Computed values

Ni2Sc (Fd-3m, no. 227)
functional: DFT-HSE06
spin moment of Sc: 0.28 μB
spin moment of Ni: 0.29 μB

zircon DyO4V
functional: revPBE+D3
bulk modulus: 135 GPa
observed: bulk modulus 118 GPa (powder, high-pressure X-ray diffraction in boron nitride)

Cl4Se (C2/c, no. 15)
functional: DFT (LDA)
formation energy: -0.6 eV/atom
observed: formation enthalpy -191 kJ/mol, or -0.396 eV/atom (monoclinic)

c-O2Zr
functional: DFT (LDA)
TO phonon at Γ: 264 cm⁻¹
observed: zone-centre TO phonon 354 cm⁻¹ (fluorite)

rock-salt STh
functional: DFT-r2SCAN
cohesive energy: 6.46 eV per atom
observed: cohesive energy 6.55 eV per atom (heat of atomization)

zinc-blende InSb (F-43m)
functional: HSE06+D3
static dielectric constant: 15
observed: static permittivity 17 (298 K)

Al2CuO4 spinel
functional: DFT-r2SCAN
spin moment of Cu: 0.68 μB

rock-salt SYb (Fm-3m, no. 225)
functional: DFT-r2SCAN
lattice constant a: 5.558 Å
observed: a = 5.68 Å